Computed values

1. tetragonal Hf3Ge2 [No. 127]: OFR2 average volume per atom 18.4 Å³ per atom
2. Zn2MoO4(SeO3) [P21]: AM05 average volume per atom 14.3 Å³ per atom [experiment: volume = 13.87 Å³/atom (293 K, diffraction)]
3. orthorhombic YNiGe3 [No. 65]: vdW-DF-cx average volume per atom 17.6 Å³ per atom
4. orthopyroxene manganese metagermanate: optB88-vdW average volume per atom 12.4 Å³ per atom [experiment: volume = 12.07 Å³/atom (diffraction)]
5. cubic gold [No. 225]: DFT-r2SCAN average volume per atom 17.6 Å³ per atom [experiment: volume = 16.96 Å³/atom (diffraction)]
6. YbPO4 [I41/amd]: vdW-DF3-opt2 average volume per atom 11.8 Å³ per atom [experiment: volume = 11.52 Å³/atom (diffraction)]
7. monoclinic nickel tungstate: DFT-PBE average volume per atom 10.9 Å³ per atom [experiment: volume = 10.65 Å³/atom (diffraction)]
8. 3R-zirconium dichloride [No. 160]: B3LYP (remark: it relaxed far from the starting structure) average volume per atom 33.4 Å³ per atom [experiment: volume = 21.33 Å³/atom (diffraction)]
9. cubic cobalt diselenide [No. 205]: r2SCAN+D3 average volume per atom 16.6 Å³ per atom [experiment: volume = 16.76 Å³/atom (diffraction)]
10. orthorhombic CsCu2I3 [No. 63]: DFT-r2SCAN average volume per atom 36.0 Å³ per atom [experiment: volume = 35.30 Å³/atom (diffraction)]
11. Eu2O2(SO4) [C2/c]: optB86b-vdW average volume per atom 12.5 Å³ per atom [experiment: volume = 12.36 Å³/atom (diffraction)]
12. kyawthuite (bismuth antimonate) [No. 15]: BEEF-vdW average volume per atom 13.9 Å³ per atom [experiment: volume = 12.86 Å³/atom (293 K, diffraction)]